We ran SevenNet-0 (machine-learned potential) on SiO2 (space group C2221) and found that its formation enthalpy is -2.84 eV per atom. Experiment gives SiO2 (α-quartz, P3121) a formation enthalpy of -911 kJ/mol (298 K).

We ran PBE+rVV10L on Ge8NbTa2W (space group Pmmm) and found that its formation enthalpy is -0.19 eV per atom.

We ran DFT (PBE) on Co2FeAl (space group Fm-3m) and found that its formation enthalpy is -0.36 eV per atom. As measured, Co2FeAl (alloy, Pm-3m) has a formation enthalpy of -90 kJ/mol (298 K, high-temperature direct synthesis calorimetry).

We ran DFT (PBE) on Cr3Sm2Sn4 (space group Cmce) and found that its formation enthalpy is -0.17 eV per atom.

When Ni4AgCuSn2 (space group P4/mmm) is calculated with revTPSS (remark: doubtful: it includes the strain energy of another functional's geometry), the formation enthalpy is -0.18 eV per atom.

When In6S7 (space group P2_1/m) is calculated with DFT (r2SCAN), the formation enthalpy is -0.73 eV per atom.

When GeSiW (space group I4mm) is calculated with PBE+SOC (remark: doubtful: it includes the strain energy of another functional's geometry), the formation enthalpy is -0.08 eV per atom.

When GaRu2Al (space group Fm-3m) is calculated with DFT (PBEsol), the formation enthalpy is -0.47 eV per atom.